{"compound": "Co5Ti3", "space_group": "No. 65", "system": "uniaxial [001] strain of +1%", "method": "MACE-MPA-0 (machine-learned potential)", "volume per atom [Å³ per atom]": 12.4}
{"compound": "Sb4Sc5Se", "space_group": "No. 87", "method": "AM05", "enthalpy of formation [eV atom⁻¹]": -1.09}
{"compound": "NiO6Sr2Ta", "space_group": "No. 225", "method": "r2SCAN", "mass density [g/cc]": 7.037, "mean nearest-neighbor separation [Å]": 2.116, "cell parameter a [Å]": 7.842, "mean Ni-site bond distance (CN = 6) [Å]": 1.948}
{"compound": "scheelite-type BaMoO4", "system": "+1.5% (001) biaxial strain", "observed": "unstrained BaMoO4 (I41/a): volume 16.67 Å³/atom (298 K, diffraction)", "method": "HSE06", "volume per atom [Å³ per atom]": 17.1}
{"compound": "Sr2RuAlO6", "space_group": "Fm-3m", "method": "rSCAN", "remark": "not the ground state; doubtful: it includes the strain energy of another functional's geometry", "enthalpy of formation [eV atom⁻¹]": -2.65}
{"compound": "NbWMn2", "space_group": "Fm-3m", "method": "mBEEF", "enthalpy of formation [eV atom⁻¹]": 0.09}
{"compound": "Au3NO3Se", "space_group": "No. 161", "method": "vdW-DF-cx", "conduction-band effective mass [m₀]": 0.74}
{"compound": "CuGaSTe", "space_group": "Cc", "method": "PET-MAD-S 1.6 (machine-learned potential)", "isotropic shear modulus μ (Hill approximation) [GPa]": 29.34, "Hill-averaged Young's modulus [GPa]": 76.30, "Poisson's ratio ν_H in the Hill approximation": 0.300, "speed of sound (longitudinal, polycrystalline) [km s⁻¹]": 4.375, "transverse wave speed c_T in a polycrystalline solid [km s⁻¹]": 2.338, "Debye temperature from elastic constants [K]": 274.8}
{"compound": "Ti2Bi", "space_group": "I4/mmm", "system": "at 4 GPa", "method": "PBEsol", "volume per atom [Å³ per atom]": 18.9}
{"compound": "C2MgN2Se2", "space_group": "P21/c", "method": "r2SCAN+D3(BJ)-ATM", "enthalpy of formation [eV atom⁻¹]": -0.12}
{"compound": "CsKIn2O2", "space_group": "Cm", "method": "MACE-MPA-0 (machine-learned potential)", "volume per atom [Å³ per atom]": 27.6}
{"compound": "SrV2MoO8", "space_group": "C2/m", "system": "-0.75% biaxial strain in the (010) plane", "method": "r2SCAN", "first-shell Mo bond distance (max.) [Å]": 1.974, "perpendicular strain ε_⊥ along the (010) normal [%]": 0.724}
{"compound": "Se4V2Zn", "space_group": "No. 12", "system": "biaxially strained by +1.5% in the (001) plane, cell otherwise fixed", "method": "r2SCAN", "mean nearest-neighbor separation [Å]": 2.513, "minimum first-shell distance around Se [Å]": 2.457, "first-shell Se bond distance (max.) [Å]": 2.803}
{"compound": "MgZn5S6", "space_group": "P3m1", "method": "WC", "calculated bandgap [eV]": 2.09}
{"compound": "Ba2O6SnZr", "space_group": "No. 123", "method": "HSE06", "conduction-band effective mass [m₀]": 0.39}
{"compound": "hexagonal Bi2Ge2Te5", "system": "-0.8% (0001) biaxial strain", "method": "r2SCAN+rVV10", "calculated minimum vertical band gap [eV]": 0.793}
{"compound": "Hg2O4S", "space_group": "No. 13", "observed": "formation enthalpy -740 kJ/mol (298.15 K, CODATA evaluation of measurements)", "method": "rev-vdW-DF2", "enthalpy of formation [eV atom⁻¹]": -1.04}
{"compound": "CdAg3", "space_group": "P63/mmc", "system": "-0.75% biaxial strain in the (0001) plane", "method": "vdW-DF", "mean density of states in a window of roughly ±0.2 eV centred on E_F [states/eV per atom]": 0.240}
{"compound": "Co5MoRuW", "space_group": "No. 5", "system": "uniaxial [010] strain of -2.4%", "method": "PET-OMat-S (machine-learned potential)", "strain energy [meV atom⁻¹]": 8.368, "longitudinal stress in uniaxial tension (+) or compression (−) [GPa]": -9.232}
{"compound": "Ba2Cl2PTl", "space_group": "No. 187", "system": "-2.25% axial strain along [1-100] at fixed cross-section", "method": "rev-vdW-DF2", "strain energy [meV atom⁻¹]": 2.455, "longitudinal stress in uniaxial tension (+) or compression (−) [GPa]": -0.998}
{"compound": "kotulskite (PdTe)", "system": "[1-100]–[0001] shear strain: +1.12%", "method": "SevenNet-l3i5 (machine-learned potential)", "strain energy [meV atom⁻¹]": 0.134, "tangential stress [GPa]": 0.173}
{"compound": "Ge4S3Se3Sn2", "space_group": "No. 8", "method": "LDA", "remark": "doubtful: it includes the strain energy of another functional's geometry", "enthalpy of formation [eV atom⁻¹]": -0.34}
{"compound": "ordered WS1.5Se0.5", "space_group": "No. 8", "system": "+1.2% (100) biaxial strain", "method": "HSE06@PBE", "calculated bandgap [eV]": 1.31}
{"compound": "K3NiO2", "space_group": "P42/mnm", "system": "-1% biaxial strain in the (110) plane", "method": "PBEsol", "cell parameter a [Å]": 5.998, "lattice parameter c [Å]": 6.837, "mass density [g/cc]": 2.809, "mean nearest-neighbor separation [Å]": 2.201, "minimum first-shell distance around O [Å]": 1.739, "first-shell O bond distance (max.) [Å]": 1.747}
{"compound": "Fe3Sn", "space_group": "No. 194", "observed": "ordered moment 2.27 μB (single crystal, for Fe, 2 K, SQUID saturation magnetisation per Fe)", "method": "r2SCAN", "mean density of states in a window of roughly ±0.2 eV centred on E_F [states/eV per atom]": 0.526, "spin polarization near the Fermi level [%]": -30.17, "maximum site-projected spin moment [Bohr magnetons]": 2.611}
{"compound": "NiP2U", "space_group": "No. 129", "method": "PBEsol", "mean density of states in a window of roughly ±0.2 eV centred on E_F [states/eV per atom]": 1.291, "spin polarization near the Fermi level [%]": 63.89, "isotropic shear modulus μ (Hill approximation) [GPa]": 72.40, "Hill-averaged Young's modulus [GPa]": 188.3, "elastic constant C11 [GPa]": 262.9, "elastic constant C12 [GPa]": 103.4}
{"compound": "Mo3PtS7Te", "space_group": "No. 6", "system": "uniaxial [100] strain of +2.4%", "method": "LDA", "remark": "doubtful: the average over energy may be far from the value at the Fermi level itself, and can even change the other way", "mean density of states in a window of roughly ±0.4 eV centred on E_F [states/eV per atom]": 0.171}
{"compound": "Ag7Pt3", "space_group": "No. 12", "system": "-0.75% (001) biaxial strain", "method": "EAM (force field)", "strain energy [meV atom⁻¹]": 1.113, "mean biaxial stress (tension positive) [GPa]": -1.521}
{"compound": "Br6PdS2", "space_group": "No. 2", "system": "in the unit cell of PdS2Cl6", "method": "rev-vdW-DF2", "calculated minimum vertical band gap [eV]": 0.991}
{"compound": "Mg4RbSb3", "space_group": "No. 123", "method": "AM05", "lowest optical phonon frequency at Γ (imaginary shown as negative) [cm⁻¹]": 37.45}
{"compound": "Fe3CoSi4", "space_group": "R3", "method": "r2SCAN", "mean density of states in a window of roughly ±0.2 eV centred on E_F [states/eV per atom]": 0.403, "spin polarization near the Fermi level [%]": -68.09, "maximum site-projected spin moment [Bohr magnetons]": 1.161}
{"compound": "FePt2Zn", "space_group": "No. 123", "method": "BLYP", "net magnetization [μ_B/atom]": 0.86}